Simulation summary

We ran B3LYP on wurtzite CdTe (P63mc) (+1.6% biaxial strain in the (10-10) plane, other dimensions held) and found that its computed minimum direct band gap is 1.501 eV. Experimentally, CdTe (P63mc) has a band gap of 1.47 eV (film, UV-Vis absorption).
We ran r²SCAN on CrSn2O6 (P42/mnm, no. 136) and found that its computed Eg is 0.32 eV.
When Hg2Zn3S4Se (I-4m2, no. 119) is calculated with PET-MAD-S 1.6 (machine-learned potential), the V/N is 22.6 Å3/atom.
We ran HSE on TaNiTe5 (Cmcm) (remark: doubtful: it includes the strain energy of another functional's geometry) and found that its E_form is -0.37 eV/atom.
When InBPSb (P3m1, no. 156) is calculated with BEEF-vdW, the lowest ω_opt(Γ) (< 0 if imaginary) is 56.53 cm⁻¹.
We ran DD-RSH-CAM on tetragonal CsPbBr3 and found that its computed minimum direct band gap is 3.212 eV.
We ran vdW-DF-C09 on Pb2MnNSb (P4/mmm, no. 123) (in the unit cell of Pb2CaNSb) and found that its net magnetization is 0.97 μB per atom.
When Sn4Si7C (Pm) (+1% biaxial strain in the (010) plane) is calculated with r²SCAN, the V/N is 22.7 Å3/atom.
We ran r²SCAN on Rb3ErV2O8 (P-3m1, no. 164) (in the unit cell of K3ErV2O8) and found that its largest on-site spin moment is 2.927 μ_B.
We ran PET-MAD-S 1.6 (machine-learned potential) on Pb3Hg2Te5 (R-3m, no. 166) and found that its E_form is -0.33 eV/atom.
We ran GGA-PBEsol on SrCa3Po4 (Pm-3m) (+0.5% biaxial strain in the (110) plane) and found that its electron effective mass m* is 0.33 m0.
We ran PBEsol+DMFT on L21 MnFe2Si and found that its max. long-lived d moment (PM state) is 2.668 μ_B and its max. d-shell μ_inst is 3.011 μ_B.
We ran GGA-PBEsol on Zr4Ti3Mn5V4 (I4mm) and found that its E_form is 0.01 eV/atom.
We ran GGA-PBEsol on Sr2IrGe (R3m) and found that its lowest ω_opt(Γ) (< 0 if imaginary) is 77.57 cm⁻¹.
We ran HSE on ZnTiO3 (Pnma, no. 62) and found that its incompressibility is 217 GPa.
We ran DFT-LDA on Cr2BiTe6 (P-31m) (spins ferromagnetic) and found that its E_form is -0.06 eV/atom.
We ran r²SCAN on VCr2Mn3 (P4/mmm) (+3.38% shear strain between [001] and [110]) and found that its average nearest-neighbor distance ⟨dNN⟩ is 2.393 Å, its minimum distance from Mn to its nearest neighbors is 2.386 Å and its d_max from Mn to its first coordination shell is 2.496 Å.
We ran r²SCAN on BaIr2Tl5 (Immm) and found that its computed Eg is 0.00 eV.
We ran TM on In2Al3N5 (C2/m, no. 12) (+2% (001) biaxial strain) and found that its computed minimum direct band gap is 2.299 eV.
When TeSe3O (P1, no. 1) (+4.5% [010] uniaxial strain, lateral dimensions fixed) is calculated with HSE, the computed Eg is 1.82 eV.
We ran GGA-PBEsol on Ti5Mn3 (P4/mmm, no. 123) and found that its DOS within ~0.2 eV of EF is 1.325 states/eV per atom.
When Y2MnCu4As3 (P-4m2, no. 115) is calculated with GGA-PBEsol, the net magnetization is 0.37 μB per atom.
We ran r2SCAN+D3(BJ) on CO2 (P42/mnm) and found that its C33 is 14.76 GPa, its C44 is 8.46 GPa and its Poisson's ratio νH in the Hill approximation is 0.284. Measurements on CO2 (Pa-3) find a Poisson's ratio of 0.26 (80 K).
We ran GGA-PBEsol on Al8P5As3 (Amm2, no. 38) (Amm2 atomic arrangement with 54% mixed pairs) and found that its total energy with respect to the Amm2 configuration with 38% unlike-atom pairs is 0.324 meV atom⁻¹.